Simulation summary

formula	space group	case	functional	remark	result	lab value
C12H8N2Te4	P-1	-1% biaxial strain parallel to (001)	MS0	-	N(E) within ~0.4 eV of EF 0.080 states/eV per atom	-
TaNbNi	Fmmm	-	HSE06 hybrid DFT	-	N(E) within ~0.2 eV of EF 0.813 states/eV per atom	-
V4BaO6	P4/mmm	-	SevenNet-l3i5 (machine-learned potential)	without LO-TO splitting	top zone-centre optical mode 561 cm^-1	-
Pt4WS7Se3	P3m1	-	PET-OMat-S (machine-learned potential)	doubtful: it includes the strain energy of another functional's geometry	heat of formation -0.34 eV per atom	-
Ca3SO6	R-3	-	DFT (PBEsol)	-	V/N 11.2 Å^3/atom	-
NiPd4Ru4	I4/mmm	uniaxially strained by +2% along [001]	DFT (PBEsol)	-	N(E) within ~0.2 eV of EF 1.449 states/eV per atom; strain energy 4.353 meV/atom; σ (uniaxial, tension positive) 5.243 GPa	-
Ta6O	C2/m	at 9 GPa	r2SCAN meta-GGA	-	first-shell O bond distance (max.) 2.289 angstrom; relative volume change -3.744 %	-
TlSrO6I	P312	-	HSE06 hybrid DFT	-	theoretical energy band gap 3.35 eV	-
PtIr3Ba2	C2/m	-	r2SCAN meta-GGA	-	crystallographic density Dx 14.08 g/cm3; mean NN distance 2.916 angstrom; lattice parameter along the a axis 9.670 angstrom; unit-cell edge length b 5.634 angstrom; c 9.701 angstrom; conventional-cell β 111.0 deg	-
HfZrTi2S4Se4	C2/m	at 3 GPa	r2SCAN+D3(BJ)	-	lattice parameter along the a axis 11.41 angstrom; unit-cell edge length b 7.090 angstrom; c 8.344 angstrom; crystallographic density Dx 5.410 g/cm3; mean NN distance 2.486 angstrom; shortest Se–neighbor distance in the first coordination shell 2.543 angstrom	-
Pb4Sn3Se2Te5	R3m	-	r2SCAN meta-GGA	doubtful: it includes the strain energy of another functional's geometry	heat of formation -0.44 eV per atom	-
CoTaTe2	P21/c	under an applied pressure of 4.5 GPa	rev-vdW-DF2	-	V/N 20.6 Å^3/atom	CoTaTe2 (P21/c) at ambient pressure: volume = 22.21 Å³/atom (298 K, diffraction)
V2GaScO8	P-1	-	M05-2X	-	theoretical energy band gap 6.80 eV	-
InTi4C2O	P-6m2	-	MACE-MPA-0 (machine-learned potential)	-	incompressibility 159 GPa	-
BaC2	C2/m	in the CaC2 lattice	DFT (PBEsol)	-	effective mass of electrons 0.36 m_e	-
Ga3ZnPt4Y2	P-4m2	under uniaxial strain of -3.6% in the [110] direction, other dimensions fixed	SevenNet-0 (machine-learned potential)	-	strain energy 13.52 meV/atom; σ (uniaxial, tension positive) -6.905 GPa	-